Simulation summary

| formula | space group | system | functional | remark | result | experimental value |
|---|---|---|---|---|---|---|
| Cs3EuCu4(SO4)8 | P1 | - | r2SCAN+U | - | average volume per atom 14.4 Å³ per atom | - |
| orthorhombic Ti3ZrSr4O12 | Pmmm, no. 47 | - | HSE06 | - | net spin moment 0.00 μB/atom | - |
| orthorhombic VZn2N3 | Cmc21, no. 36 | - | r2SCAN+rVV10 | - | bulk modulus 175 GPa | - |
| Magnéli phase V5O9 | - | - | r2SCAN+U (on a learned potential's structures, which DFT didn't relax again where its forces were small, with any size correction from that potential's own relaxations) | - | 3D percolation barrier for vacancy-mediated O migration 1.30 eV | - |
| rhombohedral Bi3SbTe6 | R-3m, no. 166 | - | the study of doping limits (r2SCAN+rVV10, against HSE06's band edges) | - | n-type doping limit (E_CBM − EF) 0.00 eV; lowest Fermi level attainable by p-type doping, referenced to the VBM -0.26 eV | - |
| triclinic CoZn3Hg8Te12 | P1, no. 1 | - | r2SCAN+rVV10 | - | ρ 7.32 g/cm3; decomposition energy ΔEd (compound minus competing phases) 19 meV per atom; cohesive energy of the solid 2.15 eV per atom | - |
| tetragonal Al2ZnGeN4 | I-42m, no. 121 | - | HSE06+D3 | - | calculated lowest direct bandgap 4.43 eV; calculated energy gap including spin-orbit interaction 4.43 eV; ρ 4.86 g/cm3; decomposition energy ΔEd (compound minus competing phases) 13 meV per atom | - |
| Ti4V7MoO28 | P1 | - | HSEsol | - | calculated lowest direct bandgap 1.58 eV; ρ 2.91 g/cm3; decomposition energy ΔEd (compound minus competing phases) 19 meV per atom | - |
| Y3Ge4 | Cmcm | (114) surface | r²SCAN | - | surface energy 1.05 J m-2 | - |
| 4H-SiC | P63mc | Ru on Si's site | the study of a defect (r2SCAN, against HSE06's band edges) | - | E_f(defect) at EF = (EV + EC)/2 for the most favorable chemical potentials 4.20 eV; E_form (lowest-energy defect site, midgap EF, growth conditions favouring the defect) 4.20 eV | - |
| cubic Ir6Sr4O19 | I23, no. 197 | - | PBEsol | - | net spin moment 0.00 μB/atom | - |
| orthorhombic ZnAuMg | Cmcm, no. 63 | - | r2SCAN+rVV10 | - | bulk modulus 88 GPa | - |
| KAu2Cd3 | P6/mmm | neutral K vacancy | r²SCAN | - | change in net magnetic moment per vacancy 0.00 μ_B | - |
| trigonal GeSb4Se4 | P-3m1, no. 164 | - | r2SCAN+D4 | - | net spin moment 0.00 μB/atom | - |
| orthorhombic Nb3HfC | Pnma, no. 62 | - | r²SCAN | - | area-weighted mean surface energy from the Wulff construction 2.24 J m-2; percentage of total facet area from the dominant form in the equilibrium morphology 20 %; flatness of the equilibrium crystal habit 1.03; particle elongation (Gibbs–Wulff construction) 1.13; sphericity of the Wulff shape 0.96; 5 nm particle formation energy 0.136 eV per atom | - |
| rhombohedral Pb2PdNa6(01-12) surface | R-3m, no. 166 | - | r²SCAN | - | surface energy 0.36 J m-2 | - |
| trigonal Ti3O | P-31c, no. 163 | - | r2SCAN+rVV10 | - | particle elongation (Gibbs–Wulff construction) 1; flatness of the equilibrium crystal habit 1.061; percentage of total facet area from the dominant form in the equilibrium morphology 44 %; area-weighted mean surface energy from the Wulff construction 2.35 J m-2; 5 nm particle formation energy -1.307 eV per atom; sphericity of the Wulff shape 0.93 | - |
| hexagonal Cu2Pd3Ba(10-10) surface | P6/mmm, no. 191 | - | PBEsol | - | surface energy 1.29 J m-2 | - |
| trigonal In2Ni2Sc(0001) surface | P-3m1, no. 164 | spin polarisation off | r²SCAN | - | surface energy 1.18 J m-2 | - |
| monoclinic Ga2InP3 | Cc, no. 9 | - | G0W0@r2SCAN | - | calculated G0W0 band gap 2.30 eV | - |
| rhombohedral CuGdO3 | R-3c, no. 167 | - | r2SCAN+U | - | average volume per atom 10.9 Å³ per atom | - |
| orthorhombic SnCaSr(100) surface | Pnma, no. 62 | - | r2SCAN+rVV10 | - | IP 2.44 eV | - |
| trigonal ordered CsSe0.5S0.5(10-11) surface | P31m, no. 157 | - | r²SCAN | perhaps lowered by a distortion | surface energy 0.22 J m-2 | - |
| orthorhombic nickel monosilicide (NiSi) | Pmmn, no. 59 | single boron impurity atom | r²SCAN | - | B solution enthalpy 1.12 eV; solution energy of B referenced to its chemical potential at saturation 1.12 eV; B solute misfit volume ΔV -6.2 Å3 | - |
| tetragonal magnesium indate (MgIn2O4) | P4122, no. 91 | (001) face, against: GaN | band alignment (HSE06, as a correction to r2SCAN) | about 0.4 eV more on a face of like energy | Ev(GaN) − Ev at the HSE06 level 0.71 eV | - |
| monoclinic NbSnO4 | C2/c, no. 15 | - | r²SCAN | - | electron self-trapping energy 0.31 eV; self-trapped electron level depth 0.97 eV | - |
| Bi2GeO5 | Cmc21 | - | r2SCAN+D4 | - | net spin moment 0.00 μB/atom | - |
| Mg2MnWO6 | R3 | start: HSE06 | DFT (HSE06) | - | energy gap Eg of the HSE06 starting point for one-shot GW 3.17 eV | - |
| monoclinic V5CuO12 | C2/m, no. 12 | - | r²SCAN | - | net spin moment 0.11 μB/atom | - |
| rhombohedral Al2MgSe4 | R-3m, no. 166 | - | HSE06 | - | calculated lowest direct bandgap 2.09 eV | - |
| tetragonal BeZn11Mg4S16 | I-42m, no. 121 | - | r²SCAN | - | enthalpy of formation -1.15 eV per atom | - |
| AuCu3-type lanthanum tristannide | - | - | r²SCAN | - | enthalpy of formation -0.56 eV per atom | formation enthalpy -242.8 kJ/mol (powder, direct calorimetry) |